Simulation summary

AgLaSb<sub>2</sub> (P4/nmm) was studied in optB88-vdW (remark: doubtful), where its density of states within about 0.2 eV of the Fermi level equals 0.300 states/eV per atom.
Within PBE, lime (CaO) is found to have a bulk modulus of 106 GPa. As measured, it has a bulk modulus of 114 GPa (rocksalt, adiabatic).
BN (F-43m) was studied in PBE, where its Poisson's ratio (Hill average) equals 0.119, its Vickers hardness (empirical estimate) equals 57.71 GPa, its longitudinal speed of sound in a polycrystal equals 15.98 km/s, its transverse speed of sound in a polycrystal equals 10.51 km/s and its elastic Debye temperature equals 1890 K. As measured, BN (F-43m) has a Poisson's ratio of 0.12 (single crystal, dense-aggregate value from single-crystal elastic constants), a Knoop hardness of 5000 kgf/mm² (cubic, approximate), a longitudinal speed of sound of 16365 m/s, or 16.365 km/s (cubic, polycrystal, sintered single-phase compact), a transverse speed of sound of 10780 m/s (zinc blende, average calculated from measured elastic moduli) and a Debye temperature of 1700 K (zincblende).
Pt<sub>2</sub>LaB<sub>2</sub>C (I4/mmm) was studied in BLYP, where its density of states within about 0.2 eV of the Fermi level equals 0.403 states/eV per atom.
Within PBEsol, Sn2TeSe (P4/mmm) is found to have an elastic Debye temperature of 226.7 K.
Within HSE06@PBE, antifluorite Rb<sub>2</sub>Se (Fm-3m) (+2.4% biaxial strain in the (001) plane) is found to have a theoretical band gap of 2.6 eV.
Within GLLB-SC, ScCuS2 (P3m1) (+1.6% uniaxial strain along [0001]) is found to have a theoretical smallest direct gap of 2.877 eV. In the lab, unstrained ScCuS2 (P3m1) shows a smallest direct gap of 2.3 eV (optical absorption).
Within PBEsol, Rb4I3F (Pm-3m) (remark: doubtful: the cell and its end members may not have kept one structure) is found to have an energy of mixing from RbI and RbF in the Fm-3m structure of 140.6 meV/atom.
Within PBEsol, GaAuPdSb (P3m1) is found to have a density of states within about 0.2 eV of the Fermi level of 0.341 states/eV per atom, a mean Fermi velocity of 8.461 10⁵ m/s, a Drude plasma energy (mean over directions) of 6.186 eV, a Drude plasma energy (in the basal plane) of 6.487 eV, a Drude plasma energy (along c) of 5.537 eV and a resistivity times mean free path, ρλ (mean over directions) of 12.41 10⁻¹⁶ Ω m².
Sn<sub>3</sub>STe<sub>2</sub> (P-3m1) was studied in PBEsol, where its bulk modulus equals 51 GPa.
Within MACE-MPA-0 (machine-learned potential), GaBAs<sub>2</sub> (P-4m2) (-1.2% biaxial strain in the (001) plane) is found to have an energy relative to the unstrained cell of 1.812 meV/atom and a mean in-plane stress, positive in tension of -1.294 GPa.
MoSi<sub>3</sub>C<sub>4</sub> (P3m1) was studied in PW91, where its density of states within about 0.2 eV of the Fermi level equals 0.172 states/eV per atom.
antifluorite Mg<sub>2</sub>Si (-0.75% uniaxial strain along [110]) was studied in PBEsol on HSE06 bands+SOC (remark: doubtful), where its hole mobility at 300 K (across the stress, on average) equals 121.8 cm²/(V s). Experiment gives unstrained Mg2Si (Fm-3m) a hole mobility of 65 cm²/(V s) (300 K, Hall mobility).
Within PBEsol, alpha-Ta2C (P-3m1) (at 6 GPa) (remark: doubtful) is found to have a mean Fermi velocity of 4.103 10⁵ m/s.
Within CHGNet 0.3.0 (machine-learned potential), rock-salt TaC (Fm-3m) (at 12 GPa) is found to have a volume of 11 Å³ per atom. Experiment gives TaC (Fm-3m) at ambient pressure a volume of 11.04 Å³/atom (diffraction).
Within PBEsol, Ti (Fm-3m) (at 12 GPa) is found to have a volume of 15 Å³ per atom. Measurements on Ti (P63/mmc) at ambient pressure find a volume of 17.64 Å³/atom (diffraction).